Simulation summary

Task: estimate the r2SCAN result for CuInGeTe3Se (P1).
Answer: conduction-band effective mass 0.32 mₑ

Task: estimate the HSE06 result for Ga2Al2PSb3 (Cm).
Answer: conduction-band effective mass 0.13 mₑ

Task: estimate the SevenNet-l3i5 (machine-learned potential) result for Ba2CaPbTe4 (P2/m) (remark: without LO-TO splitting).
Answer: highest Γ-point phonon frequency 144 cm⁻¹

Q: What does PBEsol give for HfAgGa (Amm2)?
A: The Poisson's ratio ν_H in the Hill approximation is 0.290, the longitudinal sound velocity v_l (polycrystalline) is 4.382 km/s, the speed of sound (shear waves, polycrystal) is 2.384 km/s and the Debye temperature derived from elastic moduli is 305.3 K.

Q: What does HSE06 give for Zr2Si (I4/mcm) ((001) in-plane biaxial strain of -1.6%)?
A: The lowest optical-branch frequency at the BZ center (negative for an imaginary mode) is 149.7 cm⁻¹.

Task: estimate the PET-OMAD-S (machine-learned potential) result for wurtzite CdSe.
Answer: average volume per atom 28 A^3/atom
In experiments on it, the volume is 28.05 Å³/atom (diffraction).

Q: What does LDA give for ScAg5 (P-62m)?
A: The calculated energy gap is 0.0 eV.

Q: What does MACE-MPA-0 (machine-learned potential) give for Z-phase TaCrN (P4/nmm) (+1% biaxial strain in the (100) plane)?
A: The average volume per atom is 11 A^3/atom.

Task: estimate the r2SCAN result for Sc2TiInN (P4/mmm).
Answer: density 5.299 g/cm^3, mean nearest-neighbour distance 2.345 Å, average distance from Ti to its 2 nearest neighbors 2.100 Å and average distance from Sc to its 2 nearest neighbors 2.230 Å

Q: What does r2SCAN give for CaFe2Si2 (I4/mmm) (uniaxial [100] strain of -2%)?
A: The lowest optical-branch frequency at the BZ center (negative for an imaginary mode) is 167.9 cm⁻¹.

Q: What does PBEsol give for Mg3Au2Zn (P4/mmm)?
A: The ΔH_f is -0.4 eV/atom.

Task: estimate the HSEsol result for Hf2Mo3Pt (R-3m) (cell parameters taken from Hf2Ta3Pt).
Answer: lowest optical-branch frequency at the BZ center (negative for an imaginary mode) 56.82 cm⁻¹